Computed values

## Ir2Nb3Zr3 [Pmm2, #25]
HISS results
mean atomic volume: 18.1 Å³/atom

## Ti2S [P6_3/mmc, #194]
GFN1-xTB (tight binding) results
incompressibility: 84 GPa

## Pt3PdSi4 [P-1, #2], -4.5% axial strain in the [100] direction
DFT-PBEsol results
electronic density of states near the Fermi level (within about 0.4 eV): 0.255 states/eV per atom
strain-induced change in total energy: 20.87 meV/atom
longitudinal stress in uniaxial tension (+) or compression (−): -10.21 GPa

## NiAg9Ta2 [P4/mmm, #123]
EAM (force field) results
remark: without LO-TO splitting
highest Γ-point phonon frequency: 189 cm^-1

## CdPb4Se5 [I4/mmm, #139]
TM results
hole effective mass (harmonic mean over directions): 0.242 m_e
median of the optical transition energies: 2.714 eV

## C48H20I4 [P-1, #2]
rVV10 results
remark: doubtful
average electron effective mass: 2.93 m_e

## C6H10N22O4 [P-1]
mBJ results
theoretical energy gap: 3.60 eV

## ZrCu2Ni2In [P-4m2]
PET-OMat-S (machine-learned potential) results
mean atomic volume: 14.3 Å³/atom

## OII-HfO2, -1.5% biaxial strain parallel to (001)
DFT-PBEsol results
mean atomic volume: 9.5 Å³/atom
measured: unstrained HfO2 (P21/c): volume = 11.53 Å³/atom (diffraction)

## CuCo3WTa [R3m, #160]
DFT (LDA) results
enthalpy of formation: -0.06 eV per atom

## Sc6TeO12 [R-3, #148], at 12 gigapascals
DFT (r2SCAN) results
remark: doubtful: two programs disagree under PBEsol
optical extinction coefficient at a wavelength of 193 nm: 0.770

## Sc2FeAlC [P4/mmm], at 6 GPa
DFT (r2SCAN) results
lattice parameter a: 4.470 angstrom
c: 3.607 angstrom
ρ_calc: 4.257 g/cm3
mean nearest-neighbor separation: 2.190 angstrom
shortest bond length from Fe to its first coordination sphere: 1.803 angstrom
longest Fe bond length in the first coordination shell: 1.803 angstrom

## Ag4Co [Ibam]
optB88-vdW results
net spin moment: 0.31 μB per atom

## Sr10N4SeS3 [P1, #1]
DFT (r2SCAN) results
enthalpy of formation: -1.41 eV per atom

## Pt2S3 [R-3m, #166], at 1.5 gigapascals
rev-vdW-DF2 results
electronic density of states near the Fermi level (within about 0.2 eV): 0.249 states/eV per atom

## Sn3Pd2Cu6Sb [Pmm2, #25]
DFT (LDA) results
remark: doubtful: it includes the strain energy of another functional's geometry
enthalpy of formation: -0.01 eV per atom

## C4H8Cl2N8Zn [P2_1/c, #14]
HSE06+D3(BJ) results
theoretical energy gap: 5.91 eV

## AlAuHf2 [I4/mmm, #139]
DFT-PBEsol results
electronic density of states near the Fermi level (within about 0.2 eV): 0.877 states/eV per atom
⟨vF⟩: 4.257 10⁵ m/s
modulus of rigidity (Hill average): 43.30 GPa
modulus of elasticity (Hill average): 117.5 GPa
elastic stiffness constant C11: 170.7 GPa
elastic stiffness constant C12: 108.5 GPa

## Bi2AuPd [P-3m1, #164], at 2 gigapascals
DFT-PBEsol results
elastic stiffness constant C13: 78.75 GPa
elastic stiffness constant C33: 172.9 GPa
elastic stiffness constant C44: 32.88 GPa
Hill-averaged Poisson ratio: 0.390
polycrystalline P-wave velocity: 3.279 km s⁻¹
polycrystalline transverse sound velocity: 1.392 km s⁻¹

## In5Ni [I4/mcm, #140]
DFT (r2SCAN) results
ρ_calc: 7.875 g/cm3
mean nearest-neighbor separation: 2.832 angstrom
lattice parameter a: 7.022 angstrom
c: 10.82 angstrom
d_min(Ni–any atom): 2.706 angstrom

## stannite ZnCu2GeS4 [I-42m, #121]
DFT (r2SCAN) results
theoretical smallest direct gap: 0.792 eV
measured: band gap = 2.25 eV (stannite, 300 K, direct)

## Ca2N [R-3m]
vdW-DF3-opt2 results
mean atomic volume: 23.2 Å³/atom
measured: volume = 24.02 Å³/atom (298 K, diffraction)

## Al2Ga2ZnMgO8 [Imm2, #44], -1% biaxial strain parallel to (001)
DFT-PBEsol results
theoretical smallest direct gap: 3.552 eV

## Cs2MnF5 [P4/mmm], +1.5% biaxial strain in the (001) plane, other dimensions held
DFT (r2SCAN) results
remark: not the ground state
maximum spin magnetic moment on a single atom: 3.303 μ_B

## D019 SnTi3 [P6_3/mmc, #194], +2% biaxial strain parallel to (0001)
DFT-PBEsol results
remark: doubtful: the average over energy may be far from the value at the Fermi level itself, and can even change the other way
electronic density of states near the Fermi level (within about 0.2 eV): 1.126 states/eV per atom

## beta-brass (CuZn) [Pm-3m]
WC results
enthalpy of formation: -0.10 eV per atom
measured: formation enthalpy = -23.9 kJ/mol, or -0.124 eV/atom

## Co5IrSc6 [Cmmm, #65], +4.5% axial strain in the [001] direction
SevenNet-0 (machine-learned potential) results
strain-induced change in total energy: 8.252 meV/atom
longitudinal stress in uniaxial tension (+) or compression (−): 3.930 GPa

## SrCaS2O8 [R-3], +1.6% uniaxial strain along [0001]
DFT (r2SCAN) results
hole effective mass (harmonic mean over directions): 2.695 m_e
strain-induced change in total energy: 0.306 meV/atom
longitudinal stress in uniaxial tension (+) or compression (−): 0.741 GPa

## Ga5Ru2Sr [Immm, #71]
DFT-PBEsol results
electronic density of states near the Fermi level (within about 0.2 eV): 0.494 states/eV per atom

## Nb4TaAs5 [R-3m, #166], at 6 gigapascals
DFT (r2SCAN) results
theoretical energy gap: 0.00 eV

## RbAsS3 [Immm]
PBEsol+D3(BJ) results
theoretical smallest direct gap: 1.433 eV

## Se2S [C2, #5]
GLLB-SC results
theoretical smallest direct gap: 2.314 eV